DFT results

formula, space group, system, theory, remark, result, observed
Al-Mn-Ag compound Al2MnAg, No. 123, -, DFT-LDA, -, DOS within ~0.2 eV of EF 0.497 states/eV per atom; mean Fermi velocity ⟨vF⟩ 3.804 10⁵ m/s; spin polarisation in the vicinity of the Fermi level -30.27 %; maximum site-projected spin moment 1.866 μ_B, -
lead cadmium telluride PbCdTe2, No. 166, +0.75% biaxial strain in the (0001) plane, PET-OMat-S (machine-learned potential), -, mean atomic volume 32.3 Å³ per atom, -
lanthanum bismuth iron oxide LaBiFe2O6, No. 155, spins ferromagnetic, LAK, -, computed bandgap energy 0.00 eV, "LaBiFe2O6 (orthorhombic perovskite, Pnma): band gap 2.17 eV (ceramic, UV-Vis-NIR diffuse reflectance)"
ordered Sc0.5In0.5N, No. 123, +3.6% uniaxial strain along [110], PET-OMat-S (machine-learned potential), -, mean atomic volume 12.5 Å³ per atom, -
nickel cobalt silicide NiCoSi2, No. 4, -, GGA-PBE, -, average of the 13 shortest interatomic distances from the Ni site 2.557 angstrom, -
Rh-Pt-Pb compound RhPtPb4, No. 97, +6.75% shear strain between [001] and [110], GGA-PBE, -, ⟨dNN⟩ 2.926 angstrom; minimum first-shell distance around Pb 2.906 angstrom; longest center-to-vertex distance in the Pb coordination polyhedron 3.825 angstrom, -
W3MoSe8, Imm2, -, PBE+D3(BJ), -, hole conductivity effective mass (directional harmonic mean) 0.862 m_e, -
Hf2GeO6, I4/mmm, at 8 GPa, GGA-PBEsol, -, lattice parameter a 3.480 angstrom; lattice constant c 14.79 angstrom; theoretical density 9.746 g/cc; ⟨dNN⟩ 2.120 angstrom; average of the 8 shortest interatomic distances from the Ge site 2.098 angstrom, -
cubic SrSnO3, No. 221, -, GGA-PBEsol, doubtful, lowest zone-centre optic mode frequency (negative when imaginary) 60.65 cm^-1, -
TaPtAl2, I4/mmm, -, GGA-PBE, -, DOS within ~0.2 eV of EF 0.589 states/eV per atom; mean Fermi velocity ⟨vF⟩ 3.446 10⁵ m/s, -
Pd6GeSi2, No. 174, +3% biaxial strain in the (0001) plane, MACE-MPA-0 (machine-learned potential), -, "energy relative to the unstrained structure 8.578 meV atom⁻¹; average in-plane normal stress (+ tensile, − compressive) 2.827 GPa", -
α-quartz SiO2, P3221, -, PBE+D3, -, E − E(Ima2) -68.12 meV atom⁻¹, -
Ca2Ti2MnO8, C2/m, -, DFT-LDA, -, maximum site-projected spin moment 2.874 μ_B, -
Co-Cu-Sn compound CoCuSn2, No. 164, -, GGA-PBEsol, -, DOS within ~0.2 eV of EF 0.623 states/eV per atom; mean Fermi velocity ⟨vF⟩ 5.539 10⁵ m/s, -
yttrium gallium phosphide YGaP2, No. 115, -, GGA-PBE, -, theoretical density 3.527 g/cc; ⟨dNN⟩ 2.509 angstrom; lattice parameter a 4.106 angstrom; lattice constant c 6.160 angstrom; average of the 4 shortest interatomic distances from the Y site 2.699 angstrom, -
ilmenite CdSnO3, No. 148, -, RPBE, -, computed Eg (direct) 1.391 eV, band gap 3.07 eV (ilmenite)
MgCu6Zn, P4/mmm, -0.8% biaxial strain in the (110) plane, r²SCAN, -, lattice parameter a 3.682 angstrom; lattice constant c 7.276 angstrom; theoretical density 7.929 g/cc; ⟨dNN⟩ 2.557 angstrom; minimum first-shell distance around Cu 2.547 angstrom; longest center-to-vertex distance in the Cu coordination polyhedron 2.629 angstrom, -
CaC2-I, No. 139, -, HSE06@PBE, -, computed bandgap energy 2.61 eV, -
hafnium niobium carbide Hf2Nb3C5, No. 166, -, MACE-MPA-0 (machine-learned potential), -, elastic tensor component C44 206.3 GPa; Poisson's ratio from the Hill-averaged bulk and shear moduli 0.247; polycrystalline longitudinal sound velocity 7.543 km s⁻¹; vt (polycrystal) 4.370 km s⁻¹; Debye characteristic temperature from elastic data 634.1 K, -
rocksalt SnS, -, -, r²SCAN, -, mean atomic volume 24.5 Å³ per atom, volume 24.39 Å³/atom (diffraction)
nickel cobalt telluride NiCo2Te4, No. 227, -, PET-OMat-S (machine-learned potential), -, polycrystalline longitudinal sound velocity 4.073 km s⁻¹; vt (polycrystal) 2.011 km s⁻¹; Debye characteristic temperature from elastic data 242.8 K, -
GeSSe, No. 5, -, TPSS, doubtful, DOS within ~0.4 eV of EF 0.204 states/eV per atom, -
ordered Ba0.5Sr0.5HfO3, No. 123, +2% uniaxial strain along [110], r²SCAN, -, electron effective mass 0.49 m_e, -
zincblende GaN, No. 216, -, GGA-PBEsol, -, electron effective mass 0.16 m_e, electron mass 0.15 m_e (zincblende)
potassium sodium gallium arsenide K2NaGaAs2, No. 72, -, GGA-PBEsol, -, mean atomic volume 27.3 Å³ per atom, volume 27.31 Å³/atom (diffraction)
RbKCoO2, P212121, -, r²SCAN, -, maximum site-projected spin moment 2.420 μ_B, -
scandium iron platinum phosphide ScFe3Pt3P4, No. 38, no spin, GGA-PBEsol, doubtful: it includes the strain energy of another functional's geometry, energy difference E − E(FM start) -7.11 meV per Fe atom, -
Li2SrMgP2O8, No. 147, -, GGA-PBE, -, bulk modulus B0 89 GPa, -
wurtzite CdTe, -, -, r²SCAN, -, bulk modulus B0 40 GPa, "CdTe (zincblende, F-43m): bulk modulus 42.5 GPa (ultrasonic)"
ordered NiGe0.5Si0.5, No. 31, +1% biaxial strain in the (001) plane, PET-OMat-S (machine-learned potential), -, mean atomic volume 13.0 Å³ per atom, -
Li2S, Fm-3m, on the lattice of Li2Se, PBE+D3(BJ), -, elastic tensor component C44 26.99 GPa; Poisson's ratio from the Hill-averaged bulk and shear moduli 0.082; polycrystalline longitudinal sound velocity 6.407 km s⁻¹; vt (polycrystal) 4.324 km s⁻¹; Debye characteristic temperature from elastic data 549.3 K, -
GeBiSbTe4, -, "sheet, +1% uniaxial strain in its plane, at right angles to a shortest lattice vector", GGA-PBE, -, ionization energy 5.03 eV, -